{"formula": "trigonal sodium beryllium lead phosphide Na2BePbP2", "sg": "P3m1", "case": "-2% biaxial strain in the (0001) plane", "xc": "LDA", "V/N [Å3/atom]": 20}
{"formula": "trigonal Sb2 Te3", "sg": "P-3m1", "case": "+3% uniaxial strain along [1-100]", "xc": "r2SCAN+D3(BJ)", "V/N [Å3/atom]": 34, "experiment": "unstrained Sb2 Te3 (R-3m): volume = 31.97 Å³/atom (302 K, diffraction)"}
{"formula": "hexagonal sodium tantalum oxide NaTaO2", "sg": "P63/mmc", "xc": "SevenNet-0+D3(BJ) (machine-learned potential)", "V/N [Å3/atom]": 11}
{"formula": "monoclinic Bi1 Sb1 Te3", "sg": "C2/m", "xc": "rev-vdW-DF2", "V/N [Å3/atom]": 34}